Computed values

- tetragonal barium titanate in P4mm, tetragonal, -0.5% uniaxial strain along [100]: GLLB-SC theoretical band gap 3.80 eV; vs lab value: BaTiO3 (P4mm): band gap 3.3 eV (n-type)
- hexagonal boron nitride, -0.75% biaxial strain in the (0001) plane: GLLB-SC theoretical band gap 6.43 eV; vs lab value: unstrained BN (hexagonal (α-BN), P63/mmc): band gap 6.0 eV (approximate)
- Li2I3 in R-3c: r²SCAN theoretical band gap 0.00 eV
- SnSSe, ultrathin sheet: LDA theoretical band gap 0.89 eV
- cubic SrTiO3 in Pm-3m: GLLB-SC theoretical band gap 3.83 eV; vs lab value: band gap 3.2 eV (cubic perovskite)
- WTiYbO₆ in P4mm, tetragonal: GGA-PBEsol (remark: doubtful: the gap is so narrow that the bands may be crossed or inverted; 4f levels left out) theoretical band gap 0.10 eV
- GeSi₄ in R-3m, rhombohedral: GGA-PBE theoretical band gap 0.67 eV; vs lab value: Si0.8Ge0.2 (alloy, amorphous): optical gap 1.62 eV (film, hydrogenated (a-Si1-xGex:H), glow discharge)
- Pt₄Cu₃CaO₁₂ in Im-3, cubic: GGA-PBE theoretical band gap 0.00 eV
- Sc₂Ge₂Te₅ in P-3m1, trigonal, P-3m1 order with 0% unlike pairs: rev-vdW-DF2 theoretical band gap 0.00 eV
- Zn₂PdRu in Pmm2, orthorhombic, -0.5% biaxial strain in the (010) plane: GGA-PBE theoretical band gap 0.00 eV
- TiHfSi₂ in P2₁/m, monoclinic, +1% uniaxial strain along [010]: GGA-PBE theoretical band gap 0.00 eV
- Sn₄Ge₉Si₃ in Cm, monoclinic, -3% biaxial strain in the (100) plane, other dimensions held: TPSS theoretical band gap 0.00 eV
- ZnMgO₂ in P3m1, trigonal, +1.6% uniaxial strain along [0001], other dimensions held: GW (G₀W₀@PBE) theoretical band gap 3.32 eV; vs lab value: Mg0.5Zn0.5O (alloy): band gap 4.5 eV (film)
- silver metagermanate in Cmc2₁, orthorhombic, on the lattice of Na2GeO3: GGA-PBE theoretical band gap 0.00 eV; vs lab value: unstrained Ag2GeO3 (phase not stated): band gap 1.8 eV
- Zn₂Ge in Fd-3m, cubic: GGA-PBE theoretical band gap 0.00 eV
- NaLiBi2O6 in R3, on the lattice of NaLiNb2O6: HSE06@PBE theoretical band gap 1.85 eV
- cobalt in Fm-3m, cubic, -1% uniaxial strain along [110]: PW91 theoretical band gap 0.00 eV; vs lab value: unstrained Co (A1, Fm-3m): band gap 0 eV (metallic, no gap)
- MnRhCd2 in Fm-3m: LDA theoretical band gap 0.00 eV
- LiPN₂ in I-42d, tetragonal, -1.5% biaxial strain in the (001) plane: optB88-vdW theoretical band gap 3.88 eV
- ZnCd₃Se₄ in P2₁, monoclinic, +1.5% uniaxial strain along [001]: r²SCAN theoretical band gap 1.21 eV
- AlInSe₃ in R-3c, rhombohedral, at 8 GPa: HSE theoretical band gap 1.08 eV
- Ga₂SeS in P-6m2, hexagonal, +2% uniaxial strain along [1-100]: HSE06@PBE theoretical band gap 1.61 eV
- HfNbTi2O8 in Pmmm: TPSS theoretical band gap 0.00 eV
- Ti₂ZrHfN₄ in R3m, rhombohedral, +3% biaxial strain in the (0001) plane: GGA-PBE theoretical band gap 0.00 eV
- rhodium(III) oxide in R-3c, rhombohedral: HSE theoretical band gap 2.49 eV; vs lab value: optical gap 1.22 eV (corundum, 298 K, indirect, reflectance)
- WB2 in R-3m: r²SCAN theoretical band gap 0.00 eV; vs lab value: WB2 (P63/mmc): band gap 0 eV (metallic, no gap)
- Nb₂LiKO₆ in R3m, rhombohedral, +1.6% biaxial strain in the (0001) plane: HSE06@PBE theoretical band gap 3.88 eV
- stishovite (SiO2) in P42/mnm: r²SCAN theoretical band gap 5.96 eV; vs lab value: optical gap 8.75 eV (single crystal, 290 K, optical absorption threshold)
- tin telluride in P6₃/mmc, hexagonal, started as wurtzite: HSE theoretical band gap 0.76 eV; vs lab value: SnTe (rock salt, Fm-3m): band gap 0.18 eV
- RbH₂PO₃Te in Cm, monoclinic: r²SCAN theoretical band gap 3.36 eV
- LiNbO3-type manganese titanate, at 8 GPa: BLYP theoretical band gap 1.03 eV
- wurtzite MgTe in P63mc, -3% biaxial strain in the (10-10) plane: GGA-PBE theoretical band gap 2.36 eV; vs lab value: unstrained MgTe (β, wurtzite, P63mc): band gap 3.49 eV (direct)